optB88-vdW gives NbHSe₂ in P6₃/mmc a volume per atom of 17.3 Å3/atom. DFT (r2SCAN) predicts that ZnGaO₅P in C2/m has a volume per atom of 11.8 Å3/atom. r2SCAN+rVV10 gives Fe₂SrBaO₅ in I222 a volume per atom of 14.1 Å3/atom. r2SCAN+rVV10 gives Sc₂Cs₃Cl₉ in P3̄m1 a volume per atom of 29.0 Å3/atom. In experiments on Sc2Cs3Cl9 (R-3c), the volume is 30.19 Å³/atom (diffraction). DFT (PBE) gives Ni₂La₂Br in P6̄m2 a volume per atom of 25.0 Å3/atom. DFT (PBEsol) gives Ru₂SrP₂ in I4/mmm a volume per atom of 17.8 Å3/atom. DFT (r2SCAN) predicts that K2Li(BH4)(B12H12) in P1 (no spin) has a volume per atom of 10.1 Å3/atom. r2SCAN+rVV10 gives TiSnO3 in R3m a volume per atom of 12.5 Å3/atom.